HSEsol run on Rb₂ZnSb₂Te₅ (space group P2₁/m, no. 11) finished: average volume per atom = 35.2 Å³ per atom
r2SCAN+U run on SrMnWO6 (space group P21/m) finished: average volume per atom = 14.7 Å³ per atom
r2SCAN run on Ta-Nb-Fe compound Ta₃Nb₂Fe₇ (space group P3̄m1, no. 164) finished: average volume per atom = 14.1 Å³ per atom
r2SCAN+rVV10 run on copper bismuth antimonide (CuBiSb₂) (space group C2/m, no. 12) finished: average volume per atom = 26.9 Å³ per atom
r2SCAN+rVV10 run on francium rubidium antimonide (Fr₂RbSb) (space group F4̄3m, no. 216) finished: average volume per atom = 47.4 Å³ per atom
r2SCAN run on gold aluminum silicide (Au₆AlSi) (space group Fm3̄m, no. 225) finished: average volume per atom = 17.0 Å³ per atom
r2SCAN+U run on Cu₃O₂(BO₃) (space group P2₁/c, no. 14) finished: average volume per atom = 10.0 Å³ per atom
r2SCAN+rVV10 run on PdIr2S4 (space group P21/c) finished: average volume per atom = 16.6 Å³ per atom
r2SCAN+rVV10 run on V2MoS6 (space group P3m1) finished: average volume per atom = 17.8 Å³ per atom
r2SCAN+rVV10 run on gallium telluride (Ga₂Te) (space group C2/m, no. 12) finished: average volume per atom = 26.9 Å³ per atom
r2SCAN run on HfNb₃TeS (space group P4mm, no. 99) finished: average volume per atom = 19.8 Å³ per atom
r2SCAN+rVV10 run on Be₄As₂S (space group P3m1, no. 156) finished: average volume per atom = 14.7 Å³ per atom
r2SCAN+rVV10 run on Y₂SbO₅ (space group P1̄, no. 2) finished: average volume per atom = 13.7 Å³ per atom
PBEsol run on Hf-Mo-Mn compound Hf₄Mo₃Mn₅ (space group P6̄m2, no. 187) finished: average volume per atom = 15.1 Å³ per atom
r2SCAN run on barium hydride (Ba₄H₇) (space group P6₃/mmc, no. 194) finished: average volume per atom = 18.8 Å³ per atom
r2SCAN run on CaC2 (space group P2/m) finished: average volume per atom = 16.7 Å³ per atom; vs expt.: CaC2 (P-1): volume = 16.32 Å³/atom (diffraction)
r2SCAN+rVV10 run on CmPS₃ (space group P1̄, no. 2) finished: average volume per atom = 24.0 Å³ per atom
r2SCAN+rVV10 run on Mg₅P₂Te₂ (space group R3̄m, no. 166) finished: average volume per atom = 22.9 Å³ per atom
r2SCAN run on aluminum germanide (AlGe₅) (space group Imm2, no. 44) finished: average volume per atom = 23.2 Å³ per atom
r2SCAN+rVV10 run on AgMgCdInTe₄ (space group I4̄, no. 82) finished: average volume per atom = 33.7 Å³ per atom
r2SCAN run on TiOs3 (space group R-3m) finished: average volume per atom = 14.5 Å³ per atom
r2SCAN run on zirconium silicide (ZrSi₃) (space group Pmma, no. 51) finished: average volume per atom = 17.6 Å³ per atom
r2SCAN run on SiB₂ (space group C222, no. 21), spin polarization neglected finished: average volume per atom = 11.9 Å³ per atom
PBEsol run on Ir2MnGa (space group P4/mmm) finished: average volume per atom = 13.4 Å³ per atom
r2SCAN+U run on strontium copper manganese oxide (SrCuMn₂O₅) (space group P2₁2₁2₁, no. 19) finished: average volume per atom = 11.6 Å³ per atom
r2SCAN+rVV10 run on yttrium tin vanadium sulfide (YSnVS₅) (space group P2₁/m, no. 11) finished: average volume per atom = 20.9 Å³ per atom
r2SCAN+U run on lanthanum titanium osmium oxide (La₅Ti₄OsO₁₈) (space group R3, no. 146) finished: average volume per atom = 12.6 Å³ per atom
r2SCAN run on Li3In2Se4F (space group P21) finished: average volume per atom = 23.2 Å³ per atom
r2SCAN run on yttrium magnesium gold oxide (YMgAuO₃) (space group P2₁/c, no. 14) finished: average volume per atom = 14.3 Å³ per atom
r2SCAN run on Mg2Cr5C3 (space group P21/m) finished: average volume per atom = 11.7 Å³ per atom
r2SCAN+rVV10 run on chromium niobium ruthenium selenide (CrNbRuSe₆) (space group P1̄, no. 2) finished: average volume per atom = 21.3 Å³ per atom
r2SCAN run on sodium barium oxide (Na₂BaO₂) (space group I4̄2d, no. 122) finished: average volume per atom = 19.5 Å³ per atom